(10$\bar{1}$0) hexagonal GaSe surface [P6$_3$/mmc, no. 194], film thickness 9.8 Å by DFT (PBE) => electron work function 4.83 eV [lab value: GaSe (P-6m2): work function 5.2 eV (ultraviolet photoemission in ultrahigh vacuum)]
(10$\bar{1}$0) NiAs-type PtSn surface [P6$_3$/mmc, no. 194], film thickness 7.1 Å by optB88-vdW (remark: doubtful: it includes the strain energy of another functional's geometry) => specific surface energy 1.20 J m⁻²